Calculated properties

With HSE06+BSE, we obtain for CaMgO2 (Pmmn) (biaxial ε∥ = +1.6%, (001) plane) a n_BSE(589 nm) of 1.960.

Calculations on C2Sc3 (R-3m) with SevenNet-0 (machine-learned potential) yield a compression modulus of 59 GPa.

Calculations on Mo9TiV2 (Immm) with vdW-DF3-opt2 yield an E_form of -0.11 eV atom⁻¹.

With optB86b-vdW, we obtain for AlBiS2 (P2/c) a D(E) averaged from about 0.2 eV below to about 0.2 eV above EF of 0.116 states/eV per atom.

Calculations on HfO4Si (I4_1/amd) with HSE (remark: without LO-TO splitting) yield a highest optical phonon frequency at Γ of 1030 1/cm. Measurements on HfO4Si (I41/amd) find a highest zone-centre phonon of 1018 cm⁻¹ (Raman spectroscopy).

Calculations on H6HfK2 (P-62m) (biaxial ε∥ = +1%, (0001) plane) with r²SCAN yield a total energy per atom referenced to zero strain of 0.722 meV per atom and a mean biaxial stress (tension positive) of 0.906 GPa.

With GGA-PBEsol, we obtain for Pt2RhCu5 (I4/mmm) a resistivity ρ at 300 K of 10.5 μΩ-cm.

Calculations on AsNb (R3m) (at the lattice parameters of ZrAs) with LDA yield a calculated E_gap of 0.00 eV. As measured, unstrained AsNb (I41md) has a band gap of 0 eV (metallic, no gap).

With r²SCAN, we obtain for chalcopyrite CuGaTe2 a modulus of rigidity (Hill average) of 28.01 GPa, a Young's modulus E in the Hill approximation of 71.85 GPa, a C11 of 78.95 GPa, a C12 of 42.63 GPa, a C13 of 43.31 GPa and a C33 of 79.54 GPa. In the lab, it shows a Young's modulus of 60.4 GPa (chalcopyrite, ultrasound).

With r²SCAN, we obtain for BaFLaS2 (P4/nmm) a cell volume per atom of 26.2 Å3/atom.

With GGA-PBEsol, we obtain for BaN3V (Cmcm) (P = 4 GPa) (remark: without LO-TO splitting) a highest optical phonon frequency at Γ of 1227 1/cm.

With SevenNet-0 (machine-learned potential), we obtain for AsFeNi (P-62m) (remark: not the ground state) a cell volume per atom of 12.5 Å3/atom.

With PET-OMAD-S (machine-learned potential), we obtain for BGa5N6 (P3m1) a cell volume per atom of 10.5 Å3/atom.

Calculations on CSi7 (P-4m2) (P = 15 GPa) with PBEsol+D3(BJ) yield a D(E) averaged from about 0.2 eV below to about 0.2 eV above EF of 0.076 states/eV per atom.

With vdW-DF2, we obtain for Ga3InN5Sc (Imm2) a cell volume per atom of 11.6 Å3/atom.

Calculations on Mn7S3Te4 (Imm2) with MACE-MPA-0 (machine-learned potential) (remark: not the ground state) yield a compression modulus of 35 GPa.

With N12, we obtain for AgAsKRb (P2_1/m) a cell volume per atom of 31.3 Å3/atom.

Calculations on AlCs3H3Sb3Sc2 (R3) with GGA-PBEsol yield a compression modulus of 22 GPa.

With HSE, we obtain for ScCu2O4 (I41/a) a calculated E_gap of 0.00 eV.

With GGA-PBEsol, we obtain for Ag2Hf2ScY (P-1) a compression modulus of 87 GPa.

Calculations on scheelite-type O4VY (I4_1/a) (ε_[001] = -2%, uniaxial) with r²SCAN yield an εs of 15.5. As measured, unstrained O4VY (I41/amd) has a static permittivity of 9.9 (polycrystal, microwave dielectric measurement).

With r2SCAN+D3(BJ), we obtain for Mg2TiSnO6 (R3) a hole conductivity effective mass (directional harmonic mean) of 1.687 m₀ and a highest zone-center phonon frequency of the computed cell of 692.2 1/cm.

Calculations on RuPt (P4/mmm) with GGA-PBEsol yield a lattice constant a of 2.704 angstrom, a unit-cell edge length c of 3.866 angstrom, a crystallographic density Dx of 17.40 g cm⁻³, a mean nearest-neighbour (NN) spacing of 2.704 angstrom and an average distance from Ru to its 12 nearest neighbors of 2.714 angstrom.

Calculations on CaF6Ge (Fm-3m) with HSE yield an electron effective mass m* of 0.63 m₀.